Calculated properties

Experiment gives GaN (P63mc) a highest zone-centre phonon of 692 cm⁻¹ (300 K, inelastic x-ray scattering). With r²SCAN, we obtain for hexagonal GaN (remark: without LO-TO splitting) a highest optical phonon frequency at Γ of 697 1/cm.

With GGA-PBEsol, we obtain for SbGaSO6 (space group P312) (remark: doubtful: two programs disagree under PBEsol) a lowest optical phonon frequency at Γ (imaginary shown as negative) of -69.09 1/cm.

With WC, we obtain for SrCu3O4 (space group Cmmm) (remark: doubtful) a ΔEf of -1.17 eV/atom.

With BEEF-vdW, we obtain for Ca2ScNbO6 (space group Fm-3m) a calculated Eg (direct) of 2.817 eV.

Calculations on BaTl2S2Se2 (space group Cccm) with r²SCAN yield an effective mass of electrons of 0.41 m₀.

Calculations on Ru4NiAl5 (space group P4/mmm) with r²SCAN yield an average volume per atom of 13.0 Å³/atom.

With RS-DDH, we obtain for AgNO3 (space group R-3c) a calculated VBM–CBM gap of 3.75 eV.

With GGA-PBEsol, we obtain for MgZn4O5 (space group I4/mmm) (+1.5% biaxial strain in the (100) plane) a strain energy of 4.047 meV per atom and a half-trace of the in-plane stress tensor (compression negative) of 4.634 GPa.

With DFT-LDA, we obtain for Zr2CuAs4 (space group P-4m2) an average volume per atom of 17.9 Å³/atom.

Calculations on Ru2Pt (space group Immm) with r²SCAN+D3(BJ)-ATM yield a D(E) averaged from about 0.2 eV below to about 0.2 eV above EF of 0.771 states/eV per atom, a mean carrier speed at the Fermi energy of 5.097 10⁵ m/s, a direction-averaged Drude plasma frequency of 7.173 eV and a direction-averaged ρλ of 6.094 10⁻¹⁶ Ω m².

Calculations on Sn3S2Se4 (space group P3m1) (+0.5% uniaxial strain along [0001]) with r²SCAN+D3(BJ) (remark: without LO-TO splitting) yield a highest optical phonon frequency at Γ of 325 1/cm.

With GGA-PBEsol, we obtain for RuAl5 (space group P-3m1) a ρ0λ within the basal plane of 7.451 10⁻¹⁶ Ω m², a c-axis resistivity–mean free path product of 7.700 10⁻¹⁶ Ω m², a Hill-averaged Poisson ratio of 0.281, an aggregate compressional wave velocity VP of 6.511 km/s, a transverse sound velocity vt of the polycrystalline aggregate of 3.594 km/s and a Debye temperature (elastic) of 478.8 K.

Calculations on NbNiCu (space group I4mm) with HSE (remark: without LO-TO splitting) yield a highest optical phonon frequency at Γ of 259 1/cm.

With HSE, we obtain for SnPbGe2Si8 (space group P1) (+2.4% equibiaxial strain in (010)) a calculated VBM–CBM gap of 0.51 eV.

With GGA-PBEsol, we obtain for Ti3ZnAl2 (space group P4/mmm) a ρ0λ within the basal plane of 8.492 10⁻¹⁶ Ω m², a c-axis resistivity–mean free path product of 18.41 10⁻¹⁶ Ω m², a Hill-averaged Poisson ratio of 0.266, an aggregate compressional wave velocity VP of 6.681 km/s, a transverse sound velocity vt of the polycrystalline aggregate of 3.775 km/s and a Debye temperature (elastic) of 502.0 K.

With PET-OMat-S (machine-learned potential), we obtain for MgCu2WO6 (space group R3) a stiffness matrix element C44 of 37.70 GPa, a Hill-averaged Poisson ratio of 0.353, an aggregate compressional wave velocity VP of 5.502 km/s, a transverse sound velocity vt of the polycrystalline aggregate of 2.620 km/s and a Debye temperature (elastic) of 394.4 K.